{"compound": "orthorhombic RuCo3Si8", "space_group": "Cmmm", "system": "-2.25% equibiaxial strain in (001), other strain components zero", "method": "PBE", "calculated band gap [eV]": 0.0}
{"compound": "hexagonal CaCdPb", "space_group": "P-62m", "system": "+2% axial strain in the [1-100] direction", "method": "PBE+D3", "volume per atom [Å³/atom]": 28}
{"compound": "orthorhombic NaYIr5Ag5", "space_group": "Cmm2", "system": "6 GPa", "method": "PBEsol", "a-axis length [Å]": 5.247, "unit cell dimension b [Å]": 9.215, "c lattice constant [Å]": 8.706, "crystal density [g/cm³]": 12.72, "mean nearest-neighbor separation [Å]": 2.618, "minimum first-shell distance around Na [Å]": 2.746}
{"compound": "cubic Na3NbSe4", "space_group": "I-43m", "method": "HSE06@PBE", "calculated lowest direct bandgap [eV]": 2.268}
{"compound": "BaZrSn2O7", "space_group": "Imma", "method": "PBEsol", "crystal density [g/cm³]": 6.499, "mean nearest-neighbor separation [Å]": 2.110, "a-axis length [Å]": 7.235, "unit cell dimension b [Å]": 7.526, "c lattice constant [Å]": 10.85, "mean bond length between the Sn site and its 6 nearest neighbours [Å]": 2.079}
{"compound": "WMo3Te8", "space_group": "Pmm2", "method": "LDA", "remark": "doubtful: it includes the strain energy of another functional's geometry", "E_form [eV/atom]": -0.2}
{"compound": "Zn3InAlO6", "space_group": "R3m", "system": "at 6 GPa", "method": "PBEsol", "a-axis length [Å]": 3.253, "c lattice constant [Å]": 41.25, "crystal density [g/cm³]": 5.719, "mean nearest-neighbor separation [Å]": 1.951, "minimum first-shell distance around In [Å]": 1.917, "distance from In to its farthest first-shell neighbor [Å]": 1.917}
{"compound": "tetragonal CdHgSe2", "space_group": "P-4m2", "method": "LDA", "volume per atom [Å³/atom]": 28}
{"compound": "antifluorite beryllium carbide", "method": "r2SCAN", "calculated lowest direct bandgap [eV]": 4.648}
{"compound": "Ru6Rh7Co", "space_group": "P3m1", "method": "MACE-MPA-0 (machine-learned potential)", "remark": "without LO-TO splitting", "ω_max(Γ) [1/cm]": 252}
{"compound": "rhombohedral Sn2SeTe", "space_group": "R-3m", "system": "uniaxially strained by +4.5% along [1-100], zero transverse strain", "method": "LDA", "E_strained − E_unstrained [meV/atom]": 15.72, "uniaxial normal stress (compression negative) [GPa]": 3.778}
{"compound": "monoclinic Ti5C2N3", "space_group": "C2/m", "method": "PBEsol", "E_form [eV/atom]": -1.6}
{"compound": "orthorhombic TiF2Cl2", "space_group": "Cmmm", "system": "(010) plane strained biaxially by +0.5%", "method": "r2SCAN", "remark": "doubtful", "me* [m_0]": 1.52}
{"compound": "rhombohedral CuAlTi2O6", "space_group": "R3", "system": "(0001) plane strained biaxially by +2.4%", "method": "PBEsol", "remark": "doubtful", "static dielectric constant": 32}
{"compound": "cubic Co3PbC", "space_group": "Pm-3m", "method": "SevenNet-0 (machine-learned potential)", "min. optical phonon freq. at Γ (imag. as negative) [1/cm]": 62.09}
{"compound": "PdIr", "space_group": "R-3m", "system": "+2.4% biaxial strain in the (0001) plane", "method": "PW91", "calculated band gap [eV]": 0.0}
{"compound": "hexagonal WSeTe", "space_group": "P6_3mc", "method": "HSE06@PBE", "calculated band gap [eV]": 1.1}
{"compound": "w-BN", "space_group": "P63mc", "system": "+2% biaxial strain in the (10-10) plane, other dimensions held", "experimental value": "unstrained BN (hexagonal, P63/mmc): highest zone-centre phonon = 1370 cm⁻¹ (Lorentz oscillator parameters from literature infrared data)", "method": "PET-OMat-S (machine-learned potential)", "remark": "without LO-TO splitting", "ω_max(Γ) [1/cm]": 1082}
{"compound": "marcasite-type RuAs2", "space_group": "Pnnm", "system": "+1.6% biaxial strain in the (001) plane", "method": "MS2", "E_strained − E_unstrained [meV/atom]": 11.02, "mean in-plane stress σ∥ (positive = tensile) [GPa]": 6.515}
{"compound": "L10 NiFe", "space_group": "P4/mmm", "system": "+0.5% biaxial strain in the (001) plane", "experimental value": "unstrained NiFe (P4/mmm): volume = 11.49 Å³/atom (diffraction)", "method": "r2SCAN", "volume per atom [Å³/atom]": 11}
{"compound": "Zr2Sn2SSe7", "system": "two-dimensional crystal, uniaxial strain of -1.2% in the sheet plane, transverse to the shortest primitive vector", "method": "PBEsol", "electronic DOS in a window of about ±0.2 eV centered on the Fermi energy [states/eV per atom]": 0.195, "E_strained − E_unstrained [meV/atom]": 0.941, "in-plane uniaxial stress (+ tensile, − compressive) [N/m]": -0.507}
{"compound": "tetragonal RuPdZnPb", "space_group": "P4mm", "system": "(001) plane strained biaxially by +1.6%", "method": "PBEsol", "a-axis length [Å]": 3.277, "c lattice constant [Å]": 6.068, "crystal density [g/cm³]": 12.23, "mean nearest-neighbor separation [Å]": 2.725, "minimum first-shell distance around Pd [Å]": 2.705, "distance from Pd to its farthest first-shell neighbor [Å]": 3.278}
{"compound": "orthorhombic VMo3Ge4Si4", "space_group": "Imm2", "system": "(001) plane strained biaxially by +2.4%", "method": "PBE", "volume per atom [Å³/atom]": 15}
{"compound": "AlB3N2As2", "space_group": "Cm", "method": "PET-MAD-S 1.6 (machine-learned potential)", "remark": "without LO-TO splitting", "ω_max(Γ) [1/cm]": 905}